crystal; space group; system; functional; remark; volume per atom [A^3/atom]; measured
ScAsS; P4/nmm; -; PET-OMat-S (machine-learned potential); -; 18; -
CdGe2ZnO4; Cmmm; -; DFT (LDA); -; 12; -
trigonal RhC₆N₆H₃; P3̄1m, no. 162; (0001) plane strained biaxially by +2.4%; DFT-r2SCAN; -; 14; -
BaAgZn2; R-3m; -; DFT-r2SCAN; -; 26; -
tetragonal K₂ZnGeSe₄; P4/nbm, no. 125; -; SevenNet-0 (machine-learned potential); -; 28; -
β-molybdenum monoboride; -; (100) plane strained biaxially by +0.5%; DFT-PBEsol; -; 10; unstrained MoB (I41/amd): volume = 10.23 Å³/atom (diffraction)
rhombohedral Zn₇S₃Te₄; R3m, no. 160; -; SevenNet-0 (machine-learned potential); -; 25; -
rhombohedral CoCuSn₆; R3̄, no. 148; -; SevenNet-0 (machine-learned potential); -; 24; -
tetragonal ordered Mg₀.₂₅Zn₀.₇₅Co; P4/mmm, no. 123; -; DFT-HSE06; -; 13; -
hexagonal La₃PdGa₅; P6̄2m, no. 189; -; DFT-r2SCAN; -; 23; -
trigonal Cu₂Al₃; P3̄m1, no. 164; -; EAM (force field); -; 16; -
Ti5Nb4Al; P4/mmm; -; HSE12; doubtful: it relaxed to a cell whose proportions differ from the given one's by over 8%; 17; -
rhombohedral silver bismuth selenide; R3̄m, no. 166; at 1.5 GPa; DFT-r2SCAN; -; 24; AgBiSe2 (R-3m) at ambient pressure: volume = 24.77 Å³/atom (diffraction)
rhombohedral Y₂IrNi₃; R3̄m, no. 166; -; r²SCAN+rVV10; -; 16; -
hexagonal Sc₅Ga₃; P6₃/mcm, no. 193; -; DFT-r2SCAN; -; 21; -
orthorhombic ordered In₀.₄Ga₀.₆As; Imm2, no. 44; (001) plane strained biaxially by +3%; DFT-r2SCAN; -; 26; -
alpha-Al₄SiC₄; -; at 4.5 GPa; r²SCAN-L; -; 11; Al4SiC4 (P63mc) at ambient pressure: volume = 11.20 Å³/atom (298 K, diffraction)
triclinic C₃H₅NS₂; P1̄, no. 2; -; HSE06+D3; -; 11; volume = 11.34 Å³/atom (120 K, diffraction)
orthorhombic Pb₂Ti₂O₅; Pmmm, no. 47; -; MACE-MPA-0 (machine-learned potential); -; 14; -
rhombohedral Pb₃CdS₂Se₂; R3̄m, no. 166; -; DFT-PBEsol; -; 25; -
triclinic C₃S₈; P1̄, no. 2; at 4.5 GPa; HSE06+D3(BJ); -; 17; C3S8 (P-1) at ambient pressure: volume = 20.98 Å³/atom (diffraction)
tetragonal ScRuZn₅; P4/mmm, no. 123; (001) plane strained biaxially by +1.2%; MS-PBEl; doubtful: the differences between the cells may be largely numerical noise or rounding; 17; -
rhombohedral Ga₆O; R3̄m, no. 166; -; DFT-r2SCAN; -; 20; -
hexagonal W₄Ni₃; P6/mmm, no. 191; -; DFT-r2SCAN; -; 13; -
tetragonal Nb₇Cr; I4/mmm, no. 139; -; PET-OMat-S (machine-learned potential); -; 17; -
tetragonal niobium arsenide (NbAs); I4₁md, no. 109; -; DFT-HSE06; -; 17; volume = 17.39 Å³/atom (diffraction)
hexagonal Zr₃Pd₂NiAl₃; P6̄2m, no. 189; +1% axial strain in the [112̄0] direction; SevenNet-0 (machine-learned potential); doubtful: it relaxed to a cell whose proportions differ from the given one's by over 8%; 17; -
orthorhombic CaZnO₂; Pmmn, no. 59; -; rigid-ion Morse (force field); -; 11; -
Hf3ScSb2; P-4m2; -; DFT-PBEsol; -; 21; -
monoclinic MnTiVO₄; Cm, no. 8; (010) plane strained biaxially by +0.8%; MACE-MPA-0 (machine-learned potential); -; 11; -
trigonal CaCu₂S₂; P3̄m1, no. 164; -; DFT-r2SCAN; -; 17; -
trigonal ordered In₀.₈₇₅Ga₀.₁₂₅Sb₀.₆₂₅As₀.₃₇₅; P3m1, no. 156; -; GAM; -; 35; -